We ran LDA+SOC on CdSnCl₆ (R3̄, No. 148) (in the CdRhCl₆ lattice) and found that its calculated bandgap energy is 1.96 eV.

When C₁₈H₁₀Cl₂O₂S₂ (P1̄, No. 2) ([100] axis strained uniaxially by +1.5%) is calculated with LDA, the calculated bandgap energy is 1.27 eV. Experimentally, unstrained C18H10Cl2O2S2 (P-1) has an optical gap of 2.08 eV (295 K, optical spectroscopy).

We ran PBEsol on MgZn₄SSe₄ (R3m, No. 160) (ε_biax = -0.75% in the (101̄0) plane) and found that its calculated direct gap E_g,dir is 1.388 eV.

We ran HSE06 on WCu₆Al₅ (Cmmm, No. 65) and found that its calculated bandgap energy is 0.00 eV.

We ran HSE06 on Y₅P₄Sb (R3̄m, No. 166) (remark: doubtful: it includes the strain energy of another functional's geometry) and found that its ΔE_f is -1.75 eV atom⁻¹.

We ran SevenNet-l3i5 (machine-learned potential) on PdNi₆Co₃Sn₂ (P3̄m1, No. 164) and found that its V/N is 12.7 A^3/atom.

When C₉H₅F₃MoO₃ (P1, No. 1) is calculated with r2SCAN+D3(BJ), the calculated bandgap energy is 3.29 eV.

We ran PET-MAD-S 1.6 (machine-learned potential) on Pt3Ga2 (P-3m1) (remark: doubtful: this method may have relaxed the cell to another structure than the given one) and found that its ΔE_f is -0.56 eV atom⁻¹.

We ran SevenNet-l3i5 (machine-learned potential) on TaPt₂Pd (Pmmn, No. 59) (ε_biax = +0.8% in the (001) plane) and found that its V/N is 16.0 A^3/atom.

When Rb2LiRhF6 (Fm-3m) is calculated with HSE06, the V/N is 14.2 A^3/atom.

When C₆H₂Br₄ (P2₁/c, No. 14) is calculated with rVV10, the average distance from the Br site to the atoms in its nearest-neighbour shell is 1.918 Å.

When Co3Ag2Cu2 (Cm) (at 15 GPa) is calculated with PBEsol, the total magnetic moment per atom is 0.64 μB per atom.